## tetragonal Co5FeLi2 (I4/mmm), -1.6% [100] uniaxial strain
DFT-PBEsol results
volume per atom: 11 Å^3/atom

## tetragonal Au2In3P5 (P4/mmm)
PET-OMat-S (machine-learned potential) results
volume per atom: 22 Å^3/atom

## Mo (Im-3m)
spline MEAM (force field) results
volume per atom: 16 Å^3/atom
experiment: volume = 15.57 Å³/atom (diffraction)

## monoclinic ordered Mg0.5Zn0.375Cd0.125Se (C2)
MACE-MPA-0 (machine-learned potential) results
volume per atom: 26 Å^3/atom

## rhombohedral Cd6MnTe7 (R3m)
DFT-PBEsol results
volume per atom: 34 Å^3/atom

## orthorhombic Au4Cu3Ru (Pmmm)
HISS results
volume per atom: 15 Å^3/atom

## monoclinic AlCsP2Zn (C2/m)
DFT-r2SCAN results
volume per atom: 26 Å^3/atom

## Ba2CoCuN (P4/mmm)
DFT (LDA) results
volume per atom: 21 Å^3/atom

## SrZrO3 (Cmcm), at 5 GPa
PET-MAD-S 1.6 (machine-learned potential) results
volume per atom: 13 Å^3/atom
experiment: SrZrO3 (Pnma) at ambient pressure: volume = 13.79 Å³/atom (diffraction)

## hexagonal GeSiY (P63/mmc)
PET-OMat-S (machine-learned potential) results
volume per atom: 21 Å^3/atom

## orthorhombic Au4Ti (Pnma), (001) in-plane biaxial strain of +0.75%
DFT-PBEsol results
volume per atom: 17 Å^3/atom

## HfZrC2 (P63/mmc)
MACE-MPA-0 (machine-learned potential) results
volume per atom: 13 Å^3/atom

## monoclinic MgO3Pd2 (C2/m)
DFT-PBEsol results
volume per atom: 11 Å^3/atom

## orthorhombic Mg4N2Se (Cmcm)
DFT-r2SCAN results
volume per atom: 14 Å^3/atom

## NiAs-type NbS, -1.5% [1-100] uniaxial strain
DFT-r2SCAN results
volume per atom: 16 Å^3/atom
experiment: unstrained NbS (P63/mmc): volume = 15.42 Å³/atom (diffraction)

## monoclinic AsInNa (C2/m)
PET-MAD-S 1.6 (machine-learned potential) results
volume per atom: 25 Å^3/atom

## triclinic CaCu4Mg4Sc (P-1)
PET-OMat-S (machine-learned potential) results
volume per atom: 20 Å^3/atom

## orthorhombic K3SeTaTe3 (Cmc21), Cm ordering, 39% unlike pairs
DFT-r2SCAN results
volume per atom: 38 Å^3/atom

## trigonal ordered Pb2SnSe2.5Te0.5 (P3m1), at 8 GPa
DFT-r2SCAN results
volume per atom: 26 Å^3/atom

## monoclinic IrRhSi2 (P21/m), (010) in-plane biaxial strain of +0.5%
DFT-PBEsol results
volume per atom: 14 Å^3/atom

## rhombohedral F6MgTc (R-3), at 10 GPa
CHGNet 0.3.0 (machine-learned potential) results
volume per atom: 11 Å^3/atom

## monoclinic ordered RuNi3Si1.5Ge0.5 (Pm), (100) in-plane biaxial strain of +1%
PET-MAD-S 1.6 (machine-learned potential) results
volume per atom: 12 Å^3/atom

## trigonal Ag3HfRh8 (P3m1)
PET-MAD-S 1.6 (machine-learned potential) results
volume per atom: 16 Å^3/atom

## rhombohedral CrNbO3 (R-3c)
DFT-r2SCAN results
volume per atom: 12 Å^3/atom

## tetragonal Au2Nb3 (I4/mmm), (001) in-plane biaxial strain of -0.5%
DFT-PBEsol results
volume per atom: 17 Å^3/atom
experiment: unstrained Au2Nb3 (I4/mmm): volume = 17.34 Å³/atom (diffraction)

## monoclinic AgMoO6Sr2 (C2/m)
optB88-vdW results
remark: doubtful: it relaxed to a cell whose proportions differ from the given one's by over 8%
volume per atom: 14 Å^3/atom

## Ag5Cu (P4/mmm)
DFT-PBEsol results
volume per atom: 16 Å^3/atom

## monoclinic C4H10N2S4 (P21/c)
HSE06+D3(BJ) results
volume per atom: 12 Å^3/atom

## Cs2CrF2I4 (I4/mmm)
DFT-r2SCAN results
volume per atom: 38 Å^3/atom

## tetragonal Co4GaPt4 (I4/mmm)
DFT-PBEsol results
volume per atom: 13 Å^3/atom

## cubic BN3Zr4 (Pm-3m), at 8 GPa
OFR2 results
volume per atom: 12 Å^3/atom

## tetragonal Ag2HfMgSe4 (I-4)
DFT-PBEsol results
volume per atom: 26 Å^3/atom